First-principles data

When chalcopyrite AgAlSe$_2$ ((001)-plane biaxial strain: -0.5%) is calculated with r²SCAN, the calculated band gap is 1.78 eV. As measured, unstrained AgAlSe2 (chalcopyrite, I-42d) has a band gap of 2.55 eV.

When Ag$_3$SnSr$_4$ in Pmm2 ((001)-plane biaxial strain: +2%) is calculated with GGA-PBEsol, the calculated band gap is 0.00 eV.

We ran HSE06+D3(BJ) on C6H8N2O2 in P21/c (+1.2% biaxial strain in the (001) plane) and found that its calculated band gap is 3.25 eV.

When C$_5$H$_3$I$_2$N in Fmm2 (under uniaxial strain of +0.75% in the [100] direction) is calculated with DD-RSH-CAM, the calculated band gap is 5.43 eV.

When SSc$_6$ in P-31m is calculated with TASK, the calculated band gap is 0.00 eV.

When TaMo15 in Pm-3m (+0.5% biaxial strain in the (001) plane) is calculated with HSE12, the calculated band gap is 0.00 eV.

We ran r²SCAN+rVV10 on Co4Al3Si in R3 and found that its calculated band gap is 0.00 eV.

When CdS in P3m1 is calculated with HSE, the calculated band gap is 2.15 eV. In experiments on CdS (wurtzite, P63mc), the band gap is 2.42 eV (at Γ).

We ran evGW0@r²SCAN on In$_2$O$_3$ in Cmc2$_1$ and found that its calculated band gap is 2.93 eV. When In2O3 (Ia-3) is measured, the optical gap is 3.7 eV (roughly, the onset of strong absorption, above a weak onset, at an unstated temperature).

We ran HSE on CuInSSe in P-4 and found that its calculated band gap is 0.98 eV. Experimentally, CuInSSe (alloy, I-42d) has a band gap of 1.2 eV.

We ran HSE on Mn$_3$O$_6$W in R-3 (-1.5% strain along the [11-20] axis, no transverse cell relaxation) (remark: not the ground state) and found that its calculated band gap is 2.32 eV.

We ran RS-DDH on C10H24P2O4 in C2/m (+2% uniaxial strain along [001]) and found that its calculated band gap is 6.83 eV.

When In$_2$Se$_4$Zn in P-42m is calculated with HSE, the calculated band gap is 1.85 eV. As measured, In2Se4Zn (phase not stated) has a band gap of 1.82 eV (one of three discrepant reported values).

We ran r²SCAN on Pd$_2$Rh$_5$Zn in I4/mmm and found that its calculated band gap is 0.00 eV.

We ran HSE on Ag2Sb2MnSe6 in C2/m (on the lattice of Ag2Sb2MnS6) and found that its calculated band gap is 0.00 eV.

When Hf$_3$PtS$_2$Se$_6$ in P2/m (under uniaxial strain of +1% in the [010] direction) is calculated with r²SCAN+rVV10, the calculated band gap is 0.43 eV.